Simulation summary

Li2AgTiF8 in Cmmm, No. 65 by HSE06 → theoretical Eg 3.01 eV
Ba5Sr2Ta3O15 in I4, No. 79 by HSE06 → theoretical Eg 0.00 eV
Cs2KZrF6 in R-3, No. 148 by r2SCAN → theoretical Eg 1.16 eV
LaPd3Ga4 in P4/mmm, No. 123 by r2SCAN → theoretical Eg 0.00 eV
MnRh3Al2 in P4/mmm, No. 123 by r2SCAN → theoretical Eg 0.00 eV
Rb8IBr4Cl3 in R-3m, No. 166 by HSE06 → theoretical Eg 5.32 eV
Rb3ZnBr5 in Pnma by r2SCAN+rVV10 → theoretical Eg 4.30 eV
Y5IrS4 in I4/mmm by HSE06 → theoretical Eg 0.00 eV
Ba3Pd2O7 in I4/mmm, No. 139 by HSE06 → theoretical Eg 0.00 eV
FeRhIr in I4mm, No. 107 by HSE06 → theoretical Eg 0.00 eV
Sn5AsSe4 in I4/m by r2SCAN+rVV10 → theoretical Eg 0.00 eV
SrEuAuBi in F-43m, No. 216 by HSE06 → theoretical Eg 0.33 eV
K2LiIrF6 in Fm-3m, No. 225 by HSE06 → theoretical Eg 4.60 eV
Na3Tl3SnCl8 in R-3m, No. 166 by HSE06 → theoretical Eg 3.15 eV
Rb3K3PbI8 in R-3m by r2SCAN+rVV10 → theoretical Eg 3.81 eV
BiCdInS4 in Imma, No. 74 by r2SCAN+rVV10 → theoretical Eg 0.99 eV
U2O3Cl4 in C2/m by HSE06 → theoretical Eg 3.38 eV
CeAuAl3 in I4mm, No. 107 by r2SCAN → theoretical Eg 0.00 eV; vs measured: band gap 0 eV (tetragonal BaNiSn3 type, metallic, no gap)
C12H13CuNO3 in P-1, No. 2 by HSE06 → theoretical Eg 2.99 eV
Rb3Ti2Br9 in Cmc21, No. 36 by HSE06 → theoretical Eg 2.24 eV
Ca2Au7In in P-4m2 by r2SCAN → theoretical Eg 0.00 eV
Rb3Ba2UO6 in C2/m, No. 12 by HSE06 → theoretical Eg 3.25 eV
Ca2Au2Ge in C2/c by r2SCAN → theoretical Eg 0.00 eV
La2Au4Ga3Ge in P-4m2, No. 115 by r2SCAN → theoretical Eg 0.00 eV
V3Cr2Al in P4/mmm, No. 123 by r2SCAN → theoretical Eg 0.00 eV
La6NiPt2 in P21/c by r2SCAN → theoretical Eg 0.00 eV
K2BaFeO4 in I-4, No. 82 by r2SCAN+U → theoretical Eg 1.86 eV
NaAmBO3 in C2/m, No. 12 by r2SCAN → theoretical Eg 0.00 eV
La5Mg4Cu4 in I4/m, No. 87 by r2SCAN → theoretical Eg 0.00 eV
CaWN3 in C2/m, No. 12 by r2SCAN → theoretical Eg 0.85 eV
CaTiAs in P4/nmm, No. 129 by r2SCAN → theoretical Eg 0.00 eV
Pd5Ag2Au2 in P-1, No. 2 by HSE06 → theoretical Eg 0.00 eV